| compound | space group | system | measured | functional | remark | result |
|---|---|---|---|---|---|---|
| TaNb2Se6 | C2/m, No. 12 | (001) biaxial strain, ε_∥ = +3%, ε_⊥ = 0 | - | PBE+D3(BJ) | - | density of states within about 0.2 eV of the Fermi level 0.521 states/eV per atom; energy relative to the unstrained cell 18.37 meV/atom; mean in-plane stress, positive in tension 4.505 GPa |
| HfSiO4 | Cmc21, No. 36 | - | - | PBEsol | - | calculated smallest direct gap 4.908 eV |
| Zn5S4Te | I-4m2 | - | - | PET-OMat-S (machine-learned potential) | without LO-TO splitting | highest zone-center phonon 307 cm-1 |
| NiTa2 | Fm-3m | - | - | PBE | without LO-TO splitting | highest zone-center phonon 199 cm-1 |
| 2H-WS2 | P63/mmc, No. 194 | biaxially strained by +3% in the (0001) plane | WS2 (P63/mmc): highest zone-centre phonon = 438 cm⁻¹ (at 300 K, by infrared reflectance, on a pressed pellet) | optB88-vdW | without LO-TO splitting | highest zone-center phonon 408 cm-1 |
| MgSb2O6 | P42/mnm | +1.5% biaxial strain in the (001) plane | - | PBE | without LO-TO splitting | highest zone-center phonon 721 cm-1 |
| MoReSe4 | P-6m2, No. 187 | 1.5 GPa | - | PBE+D3(BJ) | - | volume 19 Å³/atom |
| Pb3HgTaP4 | P-43m, No. 215 | 8 GPa | - | PBE | - | density of states within about 0.2 eV of the Fermi level 0.415 states/eV per atom |
| Ga2O3 | R-3, No. 148 | - | Ga2O3 (β, C2/m): shear modulus = 88 GPa (single crystal), Young's modulus = 228 GPa (single crystal) | PBEsol | - | shear modulus (Hill average) 86.64 GPa; Young's modulus (Hill average) 223.2 GPa; elastic constant C11 368.8 GPa; elastic constant C12 149.0 GPa; elastic constant C13 85.23 GPa |
| GeBiSbTe4 | - | two-dimensional (2D) nanosheet, isotropic in-plane strain of +1.2% | - | SevenNet-l3i5 (machine-learned potential) | - | energy relative to the unstrained cell 1.603 meV/atom; mean in-plane stress, positive in tension 0.906 N/m |
| AlB3As4 | Pmm2, No. 25 | - | - | GFN1-xTB (tight binding) | doubtful: it relaxed to a cell whose proportions differ from the given one's by over 8% | density of states within about 0.2 eV of the Fermi level 0.150 states/eV per atom |
| HgZn2In | F-43m, No. 216 | - | - | PET-OMat-S (machine-learned potential) | without LO-TO splitting | highest zone-center phonon 83 cm-1 |
| FeNbSe4 | P-6m2, No. 187 | - | - | rev-vdW-DF2 | - | lattice constant a 3.392 Å; lattice constant c 12.23 Å; density 6.329 g/cm³; mean distance to the nearest neighbour 2.510 Å |
| MgSnAs2 | R3m, No. 160 | - | - | r²SCAN | doubtful | density of states within about 0.2 eV of the Fermi level 0.035 states/eV per atom |
| MoVS4 | P-3m1, No. 164 | uniaxial strain ∥ [1-100]: +1%, transverse dimensions constant | - | LDA | - | density of states within about 0.4 eV of the Fermi level 0.394 states/eV per atom; largest spin moment on one atom 0.000 μB |
| wurtzite MgTe | P63mc, No. 186 | biaxially strained by +4.5% in the (10-10) plane | - | PBEsol | - | energy relative to the unstrained cell 21.05 meV/atom; mean in-plane stress, positive in tension 2.256 GPa |
| W3Mo2 | C2/m | -2% biaxial strain in the (010) plane | - | PBE | doubtful | energy relative to the unstrained cell 20.76 meV/atom |
| InAlSeTe | P3m1, No. 156 | biaxially strained by +0.8% in the (0001) plane | - | LDA | - | calculated band gap 0.4 eV |
| θ-CuGa2 | P4/mmm | +4.5% biaxial strain in the (001) plane | - | PBE+D3(BJ) | - | density of states within about 0.2 eV of the Fermi level 0.324 states/eV per atom; mean in-plane stress, positive in tension 4.918 GPa |
| Cu2ScGaO4 | P-3m1 | - | - | PBE | - | electron effective mass 0.47 m_e |
| Pb2TiMoO6 | Fm-3m | - | - | r²SCAN | doubtful | spin polarisation near the Fermi level 75.82 %; largest spin moment on one atom 1.427 μB |
| Li7TaSe6 | R3, No. 146 | - | - | MACE-MPA-0 (machine-learned potential) | - | elastic constant C44 19.11 GPa; Poisson's ratio (Hill average) 0.311; longitudinal speed of sound in a polycrystal 3.644 km/s; transverse speed of sound in a polycrystal 1.908 km/s; elastic Debye temperature 231.9 K |
| YbH2 | Pnma, No. 62 | uniaxial [100] strain of +2% | - | PBEsol | - | static dielectric constant 9 |
| beta-Si3N4 | - | - | - | LDA | - | hole mass (harmonic mean over directions) 0.976 m_e |